Calculations on a (100) slab of VSbO5 (space group C2/c, monoclinic) with r²SCAN+rVV10 yield a surface energy γ of 0.88 J/m^2.

Calculations on GaTi4Ge (space group P-6m2, hexagonal) with r2SCAN yield a modulus of rigidity of 81 GPa and an elastic modulus (E) of 201 GPa.

With r2SCAN, we obtain for a (100) slab of GaIn2N3 (space group Cmc21, orthorhombic) a surface energy γ of 1.63 J/m^2.

With HSE06, we obtain for Be4ThN4 (space group P42/mmc) a calculated minimum vertical gap between the valence and conduction bands of 2.61 eV and a bandgap calculated with spin–orbit coupling (SOC) of 2.50 eV.

Calculations on In2Ni2O7 (space group Imma, orthorhombic) with r2SCAN yield a volume per atom of 10.0 A^3/atom.

With r2SCAN, we obtain for a (210) slab of IrOs4Ta2GeB2 (space group P4/mbm, tetragonal) a surface energy γ of 2.90 J/m^2.

With r²SCAN+U, we obtain for Mn5Ba4Rb2TeO18 (space group R-3m, rhombohedral) a formation enthalpy of -2.22 eV/atom.

With r2SCAN, we obtain for Ni7Mn4Si6 (space group Im-3m, cubic) a modulus of rigidity of 88 GPa and an elastic modulus (E) of 222 GPa.

Calculations on cubic antiperovskite Sr3SiO (space group Pm-3m) with r²SCAN+rVV10 yield a calculated band gap of 0.00 eV. In the lab, Sr3SiO (Pnma) shows a band gap of 0.84 eV (powder, diffuse reflectance).

Calculations on ordered Na0.2Li0.8H (space group R-3m, rhombohedral) with HSE06 yield a calculated band gap of 4.51 eV.

Calculations on Ga6Pt7Ca4 (space group Im-3m, cubic) with r2SCAN yield a net magnetization of 0.00 μB per atom.

With HSE06 with spin-orbit coupling, we obtain for AuBiO2 (space group Immm, orthorhombic) a difference between the direct and fundamental band gaps (HSE06+SOC) of 0.05 eV and a HSE06 band gap reduction due to spin-orbit coupling of 0.21 eV.